DFT-PBEsol run on Ru2C3 (P63/mmc) finished: volume per atom = 9.1 Å3/atom
LDA (VWN) run on intermetallic AuAgSn (R3m, no. 160) finished: density of states within about 0.2 eV of the Fermi energy = 0.363 states/eV per atom
DFT-PBE run on HfVO4 (P4/mmm), on the lattice of HfZrO4 finished: density of states within about 0.2 eV of the Fermi energy = 0.372 states/eV per atom, DOS spin polarization near E_F = 99.77 %, maximum site-projected spin moment = 1.300 Bohr magnetons
rev-vdW-DF2 run on WNbSe₂Te₂ (P6̄m2, no. 187), -1% uniaxial strain along [11-20] finished: density of states within about 0.2 eV of the Fermi energy = 0.599 states/eV per atom, strain-induced change in total energy = 1.056 meV/atom, stress along the uniaxial loading direction (positive for tension) = -1.305 GPa
PET-MAD-S 1.6 (machine-learned potential) run on gallium aluminum antimonide GaAl₂Sb₃ (Imm2, no. 44) finished: volume per atom = 29.3 Å3/atom
DFT-PBEsol run on intermetallic LiLaIn₆ (P4/mmm, no. 123) finished: density of states within about 0.2 eV of the Fermi energy = 0.496 states/eV per atom, G_Hill = 22.60 GPa, E_Hill = 58.89 GPa, elastic stiffness c11 = 73.41 GPa, elastic stiffness c12 = 35.76 GPa, elastic stiffness c13 = 39.63 GPa
PET-OMAD-S (machine-learned potential) run on MoGeSi (I4mm, no. 107) finished: volume per atom = 14.0 Å3/atom
MACE-MPA-0 (machine-learned potential) run on Zn₂Fe₆BN (P4/mmm, no. 123) finished: bulk modulus B = 194 GPa
GFN1-xTB (tight binding) run on Pb₅STe₄ (I4/mmm, no. 139), at 1 GPa finished: volume per atom = 28.4 Å3/atom
DFT-PBE run on potassium copper vanadium nitride KCuVN₂ (P4̄m2, no. 115) (remark: doubtful: it includes the strain energy of another functional's geometry) finished: formation energy per atom = -0.21 eV/atom
DFT-PBEsol run on vanadium nickel phosphide VNiP (F4̄3m, no. 216), +3.6% shear strain between [001] and [110] finished: magnetization M = 0.58 μ_B/atom
DFT (LDA) run on BiInGa2O6 (R-3), R-3 order with 0% unlike pairs (remark: doubtful: it includes the strain energy of another functional's geometry) finished: energy relative to the ordered R3 structure = -9.460 meV/atom
DFT-PBEsol run on NaLiCo2O4 (Pmm2), -2.4% uniaxial strain along [001], other dimensions held finished: ⟨d_NN⟩ = 1.926 Å, shortest Na–X distance (X in the first shell) = 2.118 Å, maximum distance from Na to its first-shell neighbors = 2.275 Å
DFT-PBEsol run on cesium oxide CsO (Immm, no. 71) finished: CBM effective mass = 0.56 m_0
rigid-ion Morse (force field) run on Mg5ZnO6 (C2/m), +1.5% biaxial strain in the (010) plane finished: strain-induced change in total energy = 4.498 meV/atom, average in-plane stress (σ_xx + σ_yy)/2 (tensile > 0) = 4.959 GPa
DFT-PBEsol run on magnesium aluminum antimonide Mg₁₄AlSb (P6̄m2, no. 187) finished: volume per atom = 22.0 Å3/atom
PBE+D3(BJ) run on Mo₂W₂S₇Se (Pm, no. 6), -1.5% biaxial strain in the (001) plane, other dimensions held finished: directionally averaged hole effective mass (harmonic mean) = 0.765 m_0, strain-induced change in total energy = 7.802 meV/atom, average in-plane stress (σ_xx + σ_yy)/2 (tensile > 0) = -4.618 GPa
DFT-PBEsol run on BaSrTi2O6 (Amm2) (remark: without LO-TO splitting) finished: highest phonon wavenumber at q = 0 (without LO–TO splitting) = 718 1/cm
DFT-PBE run on intermetallic RhCu (P6̄m2, no. 187) finished: density of states within about 0.4 eV of the Fermi energy = 1.216 states/eV per atom, DOS spin polarization near E_F = -15.55 %, maximum site-projected spin moment = 0.336 Bohr magnetons
DFT-PBEsol run on Al₈P₃As₅ (R3m, no. 160), +2% biaxial strain in the (0001) plane, other dimensions held finished: CBM effective mass = 0.34 m_0
revPBE run on Pb₂SeTe (R3̄m, no. 166), -0.5% biaxial strain in the (0001) plane finished: theoretical band gap = 0.61 eV; vs experimental value: unstrained PbSe0.5Te0.5 (alloy, Fm-3m): band gap = 0.3 eV (300 K, optical gap)
DFT (LDA) run on lanthanum scandium nitride LaSc₃N₄ (Cmmm, no. 65) finished: volume per atom = 12.6 Å3/atom
PET-MAD-S 1.6 (machine-learned potential) run on tantalum molybdenum nitride TaMo₂N₃ (P6₃/mmc, no. 194) finished: volume per atom = 10.3 Å3/atom
BLYP+U run on manganese sulfide MnS (Cmc2₁, no. 36) finished: theoretical band gap = 2.84 eV
DFT-HSE06 run on iron selenide FeSe (Cmme, no. 67) finished: maximum site-projected spin moment = 3.066 Bohr magnetons
DFT-PBE run on gallium scandium oxide Ga₃ScO₆ (Cm, no. 8), -2.4% biaxial strain in the (001) plane finished: CBM effective mass = 0.30 m_0
DFT-PBEsol run on Co2PdSi6 (P-3m1) finished: formation energy per atom = -0.48 eV/atom
DFT (LDA) run on TlAlNP (P3m1, no. 156) finished: density of states within about 0.2 eV of the Fermi energy = 0.478 states/eV per atom, Fermi velocity averaged over the Fermi surface = 5.092 10⁵ m/s
PBE0@PBE run on SnSi3O8 (P3m1) finished: theoretical smallest direct gap = 5.939 eV
WC run on intermetallic RhCo (P6₃/mmc, no. 194) finished: density of states within about 0.4 eV of the Fermi energy = 1.347 states/eV per atom, DOS spin polarization near E_F = -19.07 %, maximum site-projected spin moment = 1.840 Bohr magnetons
DFT-PBEsol run on Cd₄Se₃Te (P3m1, no. 156) finished: volume per atom = 29.7 Å3/atom
DFT-PBE run on tungsten chromium oxide WCrO₆ (P4/mmm, no. 123), on the lattice of WMoO6 finished: density of states within about 0.2 eV of the Fermi energy = 0.503 states/eV per atom, maximum site-projected spin moment = 0.001 Bohr magnetons, DOS spin polarization near E_F = 13.87 %